{"formula": "trigonal Pb₅SnSe₆", "sg": "#164", "case": "ε_[0001] = +3%, uniaxial", "xc": "PET-OMAD-S (machine-learned potential)", "elastic strain energy [meV atom⁻¹]": 2.392, "σ_uniaxial (tensile > 0) [GPa]": 0.938}
{"formula": "monoclinic In₅BAs₆", "sg": "#6", "case": "under biaxial strain of +2% in the (001) plane", "xc": "r2SCAN+rVV10", "computed energy band gap [eV]": 0.00}
{"formula": "rhombohedral CGa₄Cl₆O", "sg": "#160", "xc": "r2SCAN+rVV10", "orientationally averaged effective hole mass (harmonic average) [m0]": 1.120}
{"formula": "monoclinic MgGaF₅", "sg": "#15", "case": "under biaxial strain of -1.2% in the (100) plane", "xc": "GW (G0W0 from HSE06)", "computed energy band gap [eV]": 10.68}
{"formula": "tetragonal Hf₂PdAs₄", "sg": "#115", "xc": "rMS-RPBEl", "DOS within ~0.2 eV of EF [states/eV per atom]": 0.336}
{"formula": "monoclinic Na₄AlGaF₁₀", "sg": "#12", "case": "[100]–[010] shear strain: +1.8%", "xc": "HSE06", "computed energy band gap [eV]": 8.16}
{"formula": "monoclinic Pb₃STeSe", "sg": "#12", "case": "under biaxial strain of -2.4% in the (100) plane", "xc": "r2SCANh", "atomic volume [Å³ per atom]": 29.4}
{"formula": "cubic Fr₂KInCl₆", "sg": "#225", "xc": "AK13", "electron effective mass m* [m0]": 1.42}
{"formula": "Ba2Au3", "sg": "R-3m", "xc": "HSE06", "DOS within ~0.2 eV of EF [states/eV per atom]": 0.434}
{"formula": "monoclinic Cu₂ZnSiS₄", "sg": "#7", "case": "under biaxial strain of -4.5% in the (001) plane", "xc": "r2SCAN", "electron effective mass m* [m0]": 0.41}
{"formula": "monoclinic Pb₅ZnS₂Te₄", "sg": "#8", "xc": "PBEsol", "electron effective mass m* [m0]": 0.63}
{"formula": "M'-LuTaO₄", "case": "under biaxial strain of -1% in the (100) plane", "xc": "PBEsol", "atomic volume [Å³ per atom]": 11.6, "experiment": "unstrained LuTaO4 (P2/c): volume 11.92 Å³/atom (diffraction)"}
{"formula": "spinel TiS₂", "case": "[001]–[110] shear strain: +3.38%", "xc": "PBEsol", "elastic strain energy [meV atom⁻¹]": 2.678, "tangential stress [GPa]": 1.374}
{"formula": "orthorhombic GaO", "sg": "#44", "xc": "HSE12s", "computed energy band gap [eV]": 2.89}
{"formula": "monoclinic B₆N₅Sb", "sg": "#8", "xc": "GFN1-xTB (tight binding)", "atomic volume [Å³ per atom]": 8.5}
{"formula": "tetragonal Ag₂CdSiS₄", "sg": "#121", "xc": "PET-MAD-S 1.6 (machine-learned potential)", "elastic stiffness c44 [GPa]": 21.18, "isotropic Poisson ratio (VRH)": 0.372, "polycrystalline longitudinal sound velocity [km s⁻¹]": 4.271, "speed of sound (shear waves, polycrystal) [km s⁻¹]": 1.930, "elastic-constant Debye temperature TD [K]": 230.2}